r2SCAN gives BeZn4SeTe4 in Imm2, #44 (+1% biaxial strain in the (100) plane) (remark: without LO-TO splitting) an ω_max(Γ) of 458 1/cm.

GW (G0W0@r2SCAN) predicts that ordered Sc0.6Al0.4N in R-3m, #166 (+3% biaxial strain in the (0001) plane) has a calculated lowest direct band-gap energy E_dir of 3.011 eV.

WC gives Ba3Si5 in P-62m, #189 a density of states within about 0.2 eV of the Fermi energy of 0.363 states/eV per atom.

r2SCAN+D4 gives NiAs-type MgSe in P63/mmc a cell volume per atom of 20.3 Å3/atom.

PET-OMat-S (machine-learned potential) predicts that Sb2Te2Se in P2_1/m, #11 (remark: without LO-TO splitting) has an ω_max(Γ) of 171 1/cm. When Sb2Te2Se (rhombohedral tetradymite-type, R-3m) is measured, the highest zone-centre phonon is 168 cm⁻¹ (300 K, polarised micro-Raman).

PBEsol predicts that Ir2CoNi in C2/m, #12 (+0.75% uniaxial strain along [100]) (remark: without LO-TO splitting) has an ω_max(Γ) of 259 1/cm.

PBEsol predicts that HfMoCu in P4/nmm, #129 has a cell volume per atom of 15.8 Å3/atom.

r2SCAN+D3(BJ) predicts that Hf2SnS3Se3 in P3m1, #156 (+3% biaxial strain in the (0001) plane, other dimensions held) has an E_strained − E_unstrained of 20.36 meV per atom and a mean biaxial stress (tension positive) of 4.263 GPa.

PET-OMat-S (machine-learned potential) predicts that Ru3Al5 in P4mm has a lowest zone-center optical phonon frequency (negative if imaginary) of 50.18 1/cm.

PBEsol gives Zn2As2O7 (zinc pyroarsenate) in C2/m, #12 a theoretical density of 5.007 g/cm^3, a c-axis lattice parameter of 4.800 Å and a mean distance d_avg of the 6 nearest atoms from the Zn site of 2.114 Å.

PET-OMat-S (machine-learned potential) predicts that wurtzite beryllium telluride (-0.75% biaxial strain in the (11-20) plane) has a cell volume per atom of 22.5 Å3/atom.

PET-OMat-S (machine-learned potential) gives Ta4Pt in R-3m a G_H of 58.09 GPa, a Young's modulus (Voigt–Reuss–Hill average) of 159.5 GPa, a second-order elastic constant C11 of 286.4 GPa, a second-order elastic constant C12 of 183.4 GPa, a second-order elastic constant C13 of 156.3 GPa and a second-order elastic constant C33 of 324.8 GPa.

HSE06 predicts that NbPO5 (niobium oxyphosphate) in P4/nmm, #129 (+1.6% biaxial strain in the (100) plane) has a lowest zone-center optical phonon frequency (negative if imaginary) of 78.25 1/cm.

PBEsol predicts that ScPt2Zn in P4/mmm, #123 has a product of resistivity and electron mean free path, averaged over directions of 13.96 10⁻¹⁶ Ω m², an ab-plane ρ × λ of 10.10 10⁻¹⁶ Ω m² and a Poisson's ratio (Voigt–Reuss–Hill average) of 0.364.

HISS gives La2Rh6BC in Fm-3m, #225 (on the lattice of Sm2Rh6BC) a calculated band gap E_g of 0.00 eV.

PBEsol gives ordered AlP0.25As0.75 in Pmm2, #25 (-3% uniaxial strain along [001]) a lowest zone-center optical phonon frequency (negative if imaginary) of 86.15 1/cm, a lattice thermal conductivity at room temperature, averaged over x, y and z of 42.39 W m⁻¹ K⁻¹ and a κ_l,avg (300 K, no isotope scattering) of 42.39 W m⁻¹ K⁻¹.

HSE06 gives Mg2GeO4 in Fd-3m (+2.4% uniaxial strain along [001]) a calculated lowest direct band-gap energy E_dir of 5.112 eV. In the lab, Mg2GeO4 (spinel, Fd-3m) shows an optical gap of 5.1 eV (film, spectroscopic ellipsometry).

HSE06 predicts that NbRh2 in Cmcm, #63 (on the lattice of WRh2) has a calculated band gap E_g of 0.00 eV.

PBEsol gives La2Ir2Ni in Immm, #71 (+1.5% biaxial strain in the (001) plane) a lowest zone-center optical phonon frequency (negative if imaginary) of 70.07 1/cm.

LDA gives BaY2O4 (barium yttrium oxide) in Fd-3m, #227 a cell volume per atom of 16.9 Å3/atom.

revTPSS gives LiAlSiO4 in I-4, #82 a formation energy from the elements of -2.79 eV atom⁻¹. When LiAlSiO4 (eucryptite) is measured, the formation enthalpy is -2115 kJ/mol (298 K).

vdW-DF2 predicts that Zn2Sn2Se3Te in Cm (remark: doubtful) has a hole effective mass (harmonic mean over directions) of 0.571 m_e.

LDA gives CsRb2NbSe3Te in Cm, #8 (remark: doubtful: the cell and its end members may not have kept one structure) an alloy formation enthalpy from the R3m parent compounds Rb3NbSe3Te and Cs3NbSe3Te of 1.050 meV per atom.

PBEsol predicts that Na3LiH4Se4 in P1 has a lattice parameter along the a axis of 6.097 Å, a cell parameter along the b axis of 6.117 Å, a c-axis lattice parameter of 8.110 Å, a theoretical density of 2.447 g/cm^3 and a mean nearest-neighbor separation of 1.926 Å.